First-principles data

When ordered Pb₂ZnSe₀.₅Te₂.₅ (Pm) (biaxial ε_∥ = -1.6%, (010) plane) is calculated with HSE06@PBE, the theoretical smallest direct gap is 1.341 eV. We ran HSE06@PBE on KSrCO₃F (P6̄m2) (uniaxially strained by +0.75% along [0001]) and found that its theoretical smallest direct gap is 5.973 eV. When unstrained KSrCO3F (P-6m2) is measured, the optical gap is 6.36 eV (single crystal, UV transmission cut-off wavelength). We ran r2SCAN on Mg3S2Te (P3m1) and found that its theoretical smallest direct gap is 1.865 eV. We ran HSE06@PBE on Ba2ZrSnO6 (P4/mmm) (-2.4% biaxial strain in the (001) plane) and found that its theoretical smallest direct gap is 4.571 eV. Experimentally, unstrained BaZr0.5Sn0.5O3 (alloy, Pm-3m) has a band gap of 4.2 eV (UV-vis diffuse reflectance at room temperature). We ran HSE06 on lithium gallium ditelluride (R3m) and found that its theoretical smallest direct gap is 0.224 eV. Experiment gives LiGaTe2 (I-42d) a band gap of 2.41 eV. When a 2D sheet of indium(II) sulfide is calculated with HSE06@PBE, the theoretical smallest direct gap is 2.957 eV. We ran PBE0@PBE on Ga₂AlN₃ (P3m1) (+2.4% uniaxial deformation along [0001], cell otherwise fixed) and found that its theoretical smallest direct gap is 4.019 eV. Measurements on Ga2AlN3 (alloy, P63mc) find a band gap of 4.09 eV (film, photoluminescence peak). We ran GFN1-xTB (tight binding) on 2H-Si₀.₅Ge₀.₅ and found that its theoretical smallest direct gap is 1.047 eV. We ran GW (G0W0 from PBE) on tungstia (P4/nmm) (biaxially strained by -4.5% in the (110) plane, cell otherwise fixed) and found that its theoretical smallest direct gap is 1.213 eV. In experiments on unstrained WO3 (P21/c), the smallest direct gap is 3.5 eV (direct optical gap, photoelectrochemical). When K₄PbO₄ (P1̄) (at a pressure of 1 GPa) is calculated with HSE06@PBE, the theoretical smallest direct gap is 3.312 eV. We ran HSE06 on Ge3HfSn2O9 (P4mm) and found that its theoretical smallest direct gap is 3.545 eV. We ran GW (G0W0 from PBE) on ordered Mg₀.₅Zn₀.₅O (P3m1) (+3.6% uniaxial deformation along [0001], cell otherwise fixed) and found that its theoretical smallest direct gap is 3.201 eV. Experimentally, Mg0.5Zn0.5O (alloy, P63mc) has a band gap of 4.5 eV (film). We ran HSE06@PBE on lead monoselenide (Cmcm) (at a pressure of 1 GPa) (remark: doubtful: the k-points may have missed a band edge, or a crossing of bands) and found that its theoretical smallest direct gap is 1.086 eV. When PbSe (rocksalt, Fm-3m) at ambient pressure is measured, the smallest direct gap is 0.29 eV (300 K, direct). When AlBN₂ (P4̄m2) (biaxial ε_∥ = -1%, (110) plane) is calculated with r2SCAN+D3(BJ), the theoretical smallest direct gap is 3.566 eV. When zinc-blende AlP (F-43m) (+2% biaxial strain in the (001) plane, other dimensions held) is calculated with r2SCAN, the theoretical smallest direct gap is 3.513 eV. As measured, unstrained AlP (zincblende, F-43m) has a smallest direct gap of 3.62 eV (298 K). We ran HSE06@PBE on 3R-MoS2 (R3m) (at 1.5 GPa) and found that its theoretical smallest direct gap is 2.472 eV. When cubic strontium zirconium trioxide is calculated with HSE06, the theoretical smallest direct gap is 5.295 eV. When 21R-carborundum (biaxial ε_∥ = +0.8%, (0001) plane) is calculated with PBE, the theoretical smallest direct gap is 2.938 eV. When unstrained SiC (cubic, F-43m) is measured, the smallest direct gap is 6.0 eV (300 K). When GeBi₃SbS₇ (P3m1) is calculated with LDA, the theoretical smallest direct gap is 0.426 eV. We ran SCAN on ordered InTe₀.₅Se₀.₂₅S₀.₂₅ (Pm) and found that its theoretical smallest direct gap is 0.524 eV. When YLuTa₂O₈ (C2) (biaxial ε_∥ = +1.2%, (001) plane) is calculated with HSE06@PBE, the theoretical smallest direct gap is 6.244 eV. When hafnium(IV) oxide (P4₂/nmc) (biaxial ε_∥ = +0.5%, (001) plane) is calculated with GW (G0W0 from LDA), the theoretical smallest direct gap is 6.546 eV. When unstrained HfO2 (phase not stated) is measured, the smallest direct gap is 5.9 eV. When Sn₃HfO₈ (P2/m) is calculated with r2SCAN, the theoretical smallest direct gap is 1.915 eV. When rock-salt barium monosulfide (Fm3̄m) (biaxial ε_∥ = +0.5%, (001) plane) is calculated with PBEsol, the theoretical smallest direct gap is 2.098 eV. As measured, unstrained BaS (NaCl structure, Fm-3m) has a smallest direct gap of 3.94 eV (2 K, at X). We ran PBE0@PBE on stishovite (silicon(IV) oxide) and found that its theoretical smallest direct gap is 7.905 eV. When it is measured, the optical gap is 8.75 eV (single crystal, 290 K, optical absorption threshold). When K2SnTe3 (Cmce) is calculated with r2SCAN0, the theoretical smallest direct gap is 2.469 eV. We ran PBE on Rb₂P₃ (Fmmm) and found that its theoretical smallest direct gap is 0.751 eV. When LaScB₂S₆ (R3̄) (cell parameters taken from LuScB₂S₆) is calculated with r2SCAN, the theoretical smallest direct gap is 2.454 eV. When ordered BaZr₀.₅Ti₀.₅O₃ (Fm3̄m) (biaxial ε_∥ = -0.8%, (110) plane) is calculated with HSE06, the theoretical smallest direct gap is 3.901 eV. We ran PBE on a 2D sheet of lithium aluminum tetrabromide and found that its theoretical smallest direct gap is 3.244 eV. We ran PBEsol0 on titanium(IV) oxide-II (Pbcn) and found that its theoretical smallest direct gap is 4.905 eV. Measurements on TiO2 (anatase, I41/amd) find a smallest direct gap of 3.5 eV. We ran PBEsol on a 2D sheet of gallium monotelluride and found that its theoretical smallest direct gap is 1.986 eV.